Computed values

monoclinic Ti<sub>2</sub>WO<sub>6</sub> in C2/m; r²SCAN+U; atomic volume 10.7 Å³/atom
monoclinic PbTe in Cm; r²SCAN+rVV10; atomic volume 35.2 Å³/atom; vs experiment: PbTe (Fm-3m): volume = 33.90 Å³/atom (diffraction)
monoclinic KLiZrS<sub>3</sub> in P2<sub>1</sub>/m; DFT (r2SCAN); atomic volume 23.2 Å³/atom
monoclinic Y<sub>2</sub>ZnPtO<sub>6</sub> in P2<sub>1</sub>/c; DFT (r2SCAN); atomic volume 11.6 Å³/atom
BaFeZnGa2 in P4/mmm; DFT (r2SCAN); atomic volume 21.6 Å³/atom
rhombohedral Li<sub>2</sub>DyIO<sub>6</sub> in R-3; DFT (r2SCAN); atomic volume 11.5 Å³/atom
tetragonal Sr<sub>2</sub>MgPt<sub>3</sub>Ga<sub>4</sub> in P-4m2; DFT (r2SCAN); atomic volume 20.4 Å³/atom
CsF6Rb2Ru in Pmmn; DFT (r2SCAN); atomic volume 21.6 Å³/atom